Computed values

Within DFT (r2SCAN), a nitrogen atom occupying a carbon lattice site in Ca$_2$NiAgC (space group No. 123) (1 in 6) is found to have a length of lattice vector a of 5.136 Å, a cell parameter along the c axis of 3.587 Å, an average nearest-neighbor distance at the 2-coordinate dopant site of 1.800 Å and a relative change in volume per atom of -0.890 %. A ruthenium atom occupying a zirconium lattice site in ZrSe$_3$ (zirconium triselenide) (space group No. 11) (1 in 8) was studied in r2SCAN+rVV10, where its length of lattice vector a equals 5.486 Å, its b-axis lattice constant equals 3.712 Å, its cell parameter along the c axis equals 9.478 Å, its average nearest-neighbor distance at the 8-coordinate dopant site equals 2.689 Å and its relative change in volume per atom equals -0.800 %. Within DFT (r2SCAN), Au$_7$Al$_5$ (space group No. 12) is found to have a length of lattice vector a of 13.46 Å, a b-axis lattice constant of 3.296 Å and a cell parameter along the c axis of 10.55 Å. Within DFT (r2SCAN), a calcium atom occupying a magnesium lattice site (site 4 of 4) in ordered Ba$_{0.75}$Sr$_{0.25}$Mg$_2$ (space group No. 160) (1 in 32) is found to have a length of lattice vector a of 6.601 Å, a cell parameter along the c axis of 32.37 Å, an average nearest-neighbor distance at the 6-coordinate dopant site of 3.419 Å and a relative change in volume per atom of 1.334 %. BaAg$_2$AlSe$_4$ (space group No. 23) was studied in DFT (r2SCAN), where its length of lattice vector a equals 7.047 Å, its b-axis lattice constant equals 7.217 Å, its cell parameter along the c axis equals 8.171 Å, its ρ$_{calc}$ equals 5.562 g/cm³, its mean nearest-neighbour (NN) spacing equals 2.556 Å and its closest atom–atom distance equals 2.390 Å. Experimentally, Lu2C3N6 (R32) has a = 6.273, c = 14.681 Å (293 K, diffraction). Lu$_2$C$_3$N$_6$ (space group No. 155) was studied in hybrid DFT (HSE06), where its length of lattice vector a equals 6.282 Å, its cell parameter along the c axis equals 14.91 Å, its ρ$_{calc}$ equals 4.594 g/cm³, its mean nearest-neighbour (NN) spacing equals 1.414 Å and its mean bond length at the Lu site for 6-fold coordination equals 2.320 Å. ordered Sn$_{0.5}$Ge$_{0.5}$O$_2$ (space group No. 109) was studied in DFT (r2SCAN), where its length of lattice vector a equals 6.506 Å and its cell parameter along the c axis equals 6.074 Å. Within DFT (r2SCAN), KTaO$_3$ (KTO) (space group No. 65) is found to have a length of lattice vector a of 5.832 Å, a b-axis lattice constant of 11.63 Å and a cell parameter along the c axis of 3.943 Å. Within DFT (r2SCAN), K$_2$PdTe$_2$ (space group No. 71) is found to have a length of lattice vector a of 4.017 Å, a b-axis lattice constant of 7.940 Å, a cell parameter along the c axis of 10.29 Å, a ρ$_{calc}$ of 4.452 g/cm³, a mean nearest-neighbour (NN) spacing of 3.014 Å and a closest atom–atom distance of 2.666 Å. Within DFT (r2SCAN), Au substituting for Cu in Hf4RhCu (space group P4/mmm) (1 in 4) is found to have a length of lattice vector a of 3.218 Å, a cell parameter along the c axis of 10.93 Å, an average nearest-neighbor distance at the 8-coordinate dopant site of 2.903 Å and a relative change in volume per atom of 1.275 %. KPtO$_6$I (space group No. 149) was studied in hybrid DFT (HSE06), where its length of lattice vector a equals 5.160 Å, its cell parameter along the c axis equals 6.073 Å, its ρ$_{calc}$ equals 5.420 g/cm³, its mean nearest-neighbour (NN) spacing equals 2.001 Å and its closest atom–atom distance equals 1.894 Å. An iron atom occupying a cobalt lattice site (site 6 of 6) in Ru$_3$IrCo$_3$ (space group No. 156) (16.7% Fe) was studied in DFT (r2SCAN), where its length of lattice vector a equals 2.667 Å, its cell parameter along the c axis equals 28.93 Å, its average nearest-neighbor distance at the 12-coordinate dopant site equals 2.595 Å and its relative change in volume per atom equals 0.796 %. Within DFT-PBEsol, an iridium atom occupying a ruthenium lattice site (site 1 of 2) in Ru$_2$CoNiAl$_4$ (space group No. 123) (1 in 8) is found to have a length of lattice vector a of 4.120 Å, a cell parameter along the c axis of 5.827 Å, an average nearest-neighbor distance at the 8-coordinate dopant site of 2.558 Å and a relative change in volume per atom of 0.198 %. HfTaSeS$_3$ (space group No. 6) was studied in r2SCAN+rVV10, where its length of lattice vector a equals 6.110 Å, its b-axis lattice constant equals 3.506 Å, its cell parameter along the c axis equals 6.009 Å, its ρ$_{calc}$ equals 6.896 g/cm³, its mean nearest-neighbour (NN) spacing equals 2.504 Å and its mean bond length at the S site for 3-fold coordination equals 2.502 Å. Within DFT (r2SCAN), an indium atom occupying a germanium lattice site in chalcopyrite magnesium germanium arsenide (1 in 8) is found to have a length of lattice vector a of 5.944 Å, a cell parameter along the c axis of 11.32 Å, an average nearest-neighbor distance at the 4-coordinate dopant site of 2.616 Å and a relative change in volume per atom of 1.499 %. Within DFT (r2SCAN), an antimony atom occupying an arsenic lattice site in NiAs-type aluminum arsenide (1 in 18) is found to have a length of lattice vector a of 3.777 Å, a cell parameter along the c axis of 5.945 Å, an average nearest-neighbor distance at the 6-coordinate dopant site of 2.771 Å and a relative change in volume per atom of 1.646 %. ordered InP$_{0.75}$As$_{0.25}$ (space group No. 6) was studied in DFT (r2SCAN), where its length of lattice vector a equals 7.284 Å, its b-axis lattice constant equals 4.204 Å and its cell parameter along the c axis equals 13.80 Å. As measured, Ba3V4O13 (C2/c) has a = 16.107, b = 8.949, c = 10.171 Å (powder XRD, on the paper's own axes). Within hybrid DFT (HSE06), Ba$_3$V$_4$O$_{13}$ (space group No. 15) is found to have a length of lattice vector a of 15.84 Å, a b-axis lattice constant of 8.955 Å, a cell parameter along the c axis of 10.30 Å and a lattice angle β of the conventional cell of 110.1 deg. Within DFT (r2SCAN), Ru$_{15}$SSi$_{16}$ (space group No. 146) is found to have a length of lattice vector a of 13.24 Å and a cell parameter along the c axis of 8.283 Å. Within DFT (r2SCAN), an indium atom occupying a tin lattice site in Zr$_5$Sn$_3$C (space group No. 193) (1 in 12) is found to have a length of lattice vector a of 8.484 Å, a cell parameter along the c axis of 5.855 Å, an average nearest-neighbor distance at the 13-coordinate dopant site of 3.215 Å and a relative change in volume per atom of 0.155 %. Pd2AuSn4 (space group R-3m) was studied in DFT (r2SCAN), where its length of lattice vector a equals 4.369 Å, its cell parameter along the c axis equals 27.89 Å, its ρ$_{calc}$ equals 9.559 g/cm³, its mean nearest-neighbour (NN) spacing equals 2.754 Å and its closest atom–atom distance equals 2.701 Å. A lead atom occupying an aluminum lattice site in Y$_3$Zn$_9$Al$_2$ (space group No. 12) (1 in 4) was studied in DFT (r2SCAN), where its length of lattice vector a equals 13.32 Å, its b-axis lattice constant equals 9.554 Å, its cell parameter along the c axis equals 4.225 Å, its average nearest-neighbor distance at the 8-coordinate dopant site equals 2.879 Å and its relative change in volume per atom equals 2.800 %. Within DFT-PBEsol, Cd$_8$Hg$_2$TeS$_3$Se$_6$ (space group No. 6) (remark: doubtful: the k-mesh, or the interpolation on it, may be too coarse) is found to have a length of lattice vector a of 7.435 Å and a b-axis lattice constant of 4.283 Å. Zn substituting for Ga in La2Ga2Sn (space group P4/mbm) (1 in 12) was studied in DFT (r2SCAN), where its length of lattice vector a equals 7.494 Å, its cell parameter along the c axis equals 4.696 Å, its mean separation between the doped site and its nearest neighbour (NN) equals 2.551 Å and its relative change in volume per atom equals -0.168 %.